compound & symmetry & case & method & remark & computed band gap [eV] & measured \\
\hline
YNiAl4Ge2 & #166 & - & PBEsol & - & 0.0 & - \\
Au8Ag2InGa & P2/m & - & SOGGA11 & - & 0.0 & - \\
NbMoN2 & P-6m2 & - & optB88-vdW & - & 0.0 & - \\
Sr2In2Se5 & Ima2 & - & evGW@r2SCAN & - & 1.1 & - \\
VCu & #123 & same cell size and shape as VPt & PBEsol & - & 0.0 & - \\
BaVAs2O8 & #12 & +0.5% isotropic strain within the (001) plane & HSE06 & - & 2.8 & - \\
CaNi2As2 & #129 & -4.5% isotropic strain within the (001) plane & SCAN & - & 0.0 & unstrained CaNi2As2 (I4/mmm): band gap = 0 eV (a metal, no gap) \\
AlW7 & P4/mmm & - & HSE06 & - & 0.0 & - \\
In3Ga4Sb4As3 & #160 & +3.6% (0001) biaxial strain, out-of-plane dimension fixed & r2SCAN & - & 0.0 & - \\
nickel dioxide & #141 & - & rVV10+SOC & - & 0.0 & - \\
Ta2Co2Al & #127 & - & TPSS & - & 0.0 & - \\
FePt2Zn & #123 & +1.2% isotropic strain within the (001) plane & LDA & - & 0.0 & - \\
I2Br & C2 & -0.5% uniaxial strain along [100] & HSE06+D3 & doubtful: it relaxed to a cell whose proportions differ from the given one's by over 8% & 2.3 & - \\
Mg2HgZnSe4 & R3m & - & r2SCANh & - & 1.6 & - \\
magnesium manganite & #63 & - & PBEsol+DMFT & - & 0.6 & - \\
Ag2CuSn2 & #107 & - & r2SCAN & - & 0.0 & - \\